First-principles data

## TlRh2O4 [P21/m]
r2SCAN results
net magnetic moment μ: 0.00 μB per atom

## BeGaAlGeN$_{4}$ [I$\bar{4}$]
r2SCAN results
ρ: 4.85 g/cc
energy above the lowest-energy combination of other phases: 26 meV/atom
atomisation energy per atom: 5.08 eV/atom

## LaNiIn2 [Cmcm]
r2SCAN results
ρ: 7.83 g/cc
energy above the lowest-energy combination of other phases: 10 meV/atom
atomisation energy per atom: 3.87 eV/atom
DOS at E$_{F}$: 0.50 per eV per atom

## Sr$_{7}$In [Cmcm]
r2SCAN results
ρ: 2.98 g/cc
atomisation energy per atom: 2.03 eV/atom
DOS at E$_{F}$: 0.70 per eV per atom

## LiCa$_{6}$LaTi$_{8}$O$_{24}$ [Pm]
r2SCAN results
shear modulus: 91 GPa
Young's modulus (Y): 229 GPa

## CdIn4P4S [R3m], (11-23) surface
r2SCAN+rVV10 results
remark: may be polar
E$_{surf}$: 0.95 J m-2

## BaBi$_{2}$Ru$_{8}$O$_{24}$ [Cm]
r2SCAN+rVV10 results
net magnetic moment μ: 0.00 μB per atom

## Na$_{2}$LuBiTe$_{4}$ [P2/m], interstitial hydrogen
r2SCAN+rVV10 results
binding energy (BE) of one additional H atom: -1.71 eV
ΔV on adding one H atom: 3.7 Å³

## Tm$_{8}$Co$_{3}$Pt$_{21}$ [I4/mmm]
r2SCAN results
ρ: 17.68 g/cc
energy above the lowest-energy combination of other phases: 58 meV/atom
DOS at E$_{F}$: 0.56 per eV per atom

## Au$_{4}$In$_{3}$Sb$_{3}$ [P3m1]
r2SCAN results
computed energy band gap: 0.00 eV

## La$_{2}$RuVO$_{6}$ [P2$_{1}$/c], (110)-oriented surface
r2SCAN results
E$_{surf}$: 1.52 J m-2

## YZrMnAl$_{3}$ [P6$_{3}$mc]
r2SCAN results
incompressibility: 93 GPa

## V2MoO7 [P213], (100) surface
r2SCAN+U results
E$_{ads}$ (H$_{2}$O, metal/metalloid ion site): -1.04 eV
E$_{ads}$ (NH$_{3}$, metal/metalloid ion site): -1.37 eV
H$_{2}$O adsorption energy minus NH$_{3}$ adsorption energy on a metal/metalloid cation: 0.33 eV

## BiTaO$_{4}$ (bismuth tantalate) [Pnna]
r2SCAN results
mean atomic volume: 13.9 Å3/atom
measured: volume 13.72 Å³/atom (diffraction)

## Hf2Zn2GeSi [C2/m], (112) surface
r2SCAN results
work function φ: 4.41 eV

## Cd$_{3}$BeS$_{4}$ [I$\bar{4}$2m]
r2SCAN results
shear modulus: 25 GPa
Young's modulus (Y): 66 GPa

## GaSiCN [P3m1]
G0W0 from r2SCAN (with r2SCAN's spin-orbit coupling added) results
computed smallest direct gap from G0W0 with spin-orbit coupling: 4.39 eV
computed ΔE$_{g}$ (direct minus fundamental, SOC-corrected G0W0): 0.00 eV

## As$_{2}$TeS$_{2}$ [P2$_{1}$/c], (010)-oriented surface
r2SCAN+rVV10 results
E$_{surf}$: 0.17 J m-2

## PbMgV$_{2}$O$_{8}$ [C2/m]
r2SCAN+U results
mean atomic volume: 13.2 Å3/atom

## Ag (silver) [Amm2]
r2SCAN+rVV10 results
shear modulus: 24 GPa
Young's modulus (Y): 64 GPa
measured: Ag (Fm-3m): shear modulus 27 GPa; Ag (fcc, Fm-3m): Young's modulus 80 GPa

## Li$_{2}$CuI$_{3}$ [Cmc2$_{1}$]
HSE06 results
computed minimum direct energy gap: 4.12 eV

## ZrAu2 [I4/mmm], no spin
r2SCAN results
computed energy band gap: 0.00 eV

## K$_{12}$Hg$_{2}$AsTe$_{5}$ [R$\bar{3}$m]
r2SCAN+rVV10 results
ρ: 3.16 g/cc
energy above the lowest-energy combination of other phases: 10 meV/atom
atomisation energy per atom: 2.41 eV/atom

## InRe3N6 [I41/amd]
HSE06 results
computed energy band gap: 0.00 eV

## GeSi$_{3}$O$_{8}$ [P$\bar{4}$]
r2SCAN results
incompressibility: 22 GPa

## K2ZnSiSe4 [I-42m]
r2SCAN+rVV10 results
computed energy band gap: 2.81 eV

## Al$_{3}$F$_{11}$ [C2/m], (110)-oriented surface
r2SCAN results
E$_{surf}$: 0.84 J m-2

## Sr3PtZr2O9 [P21/c]
r2SCAN results
formation energy from the elements: -2.99 eV/atom

## Ca7CuW8O32 [P-4]
r2SCAN+U+rVV10 results
remark: the magnetic order is undecided
net magnetic moment μ: 0.02 μB per atom

## Na$_{2}$LiTi$_{3}$C$_{3}$ [Cmcm], without spin polarization
r2SCAN results
ρ: 2.51 g/cc
atomisation energy per atom: 4.32 eV/atom
DOS at E$_{F}$: 0.386 per eV per atom

## Hf$_{11}$Sn$_{2}$N$_{10}$ [P$\bar{6}$m2]
r2SCAN results
flatness of the equilibrium crystal shape: 3.64
relative area of the most exposed facet family in the Wulff construction: 67 %
weighted surface energy γ̄ (Wulff shape): 0.89 J m-2
formation energy E$_{f}$ of 5 nm NPs: -1.528 eV/atom
ECS sphericity: 0.67

## Mn16Ni3ZnBi8 [P422]
r2SCAN results
formation energy from the elements: -0.07 eV/atom